Computed values

crystal	symmetry	case	theory	result	measured
AlBP2	P3m1	-	optB88-vdW	formation energy -0.32 eV per atom	-
ZrCuInAl	Pmmm	-	r2SCAN meta-GGA	computed band gap 0.00 eV	-
cubic Cu3AsS4	P-43m	+1% biaxial strain parallel to (111)	r2SCAN+SOC	volume 18.4 Å³ per atom	unstrained Cu3AsS4 (Pmn21): volume = 18.37 Å³/atom (diffraction)
orthorhombic ZnSnBaSb2	Cmc2_1	pressure: 3 GPa	DFT (PBEsol)	lowest optical phonon at the zone centre (negative if imaginary) 43.24 cm⁻¹	-
monoclinic mercuric cyanamide	P2_1/c	-	rVV10	volume 15.7 Å³ per atom	volume = 15.25 Å³/atom (diffraction)
tetragonal ZnRh2Mo	P4/mmm	-	PET-MAD-S 1.6 (machine-learned potential)	elastic constant C44 136.7 GPa; Poisson's ratio (Hill average) 0.296; longitudinal speed of sound in a polycrystal 5.543 km/s; transverse speed of sound in a polycrystal 2.982 km/s; elastic Debye temperature 411.6 K	-
monoclinic SnCdPb2Te4	P2/m	-	HSE06 hybrid DFT	volume 32.1 Å³ per atom	-
tetragonal In2Mg2Ba	I4/mmm	-	r2SCAN meta-GGA	formation energy -0.42 eV per atom	-
tetragonal In2GeS	I-42d	-	MACE-MPA-0 (machine-learned potential)	bulk modulus 48 GPa	-
tetragonal Al3NiRu2	P4/mmm	-	MS-PBEl	volume 12.9 Å³ per atom	-
orthorhombic ordered Ga0.8Al0.2Sb0.6As0.4	Imm2	-	MACE-MPA-0 (machine-learned potential)	elastic Debye temperature 254.1 K	-
trigonal CdAgLaSb2	P3m1	applied [11-20]–[1-100] shear of +3%	DFT (PBEsol)	energy relative to the unstrained cell 2.376 meV/atom; shear stress 0.922 GPa	-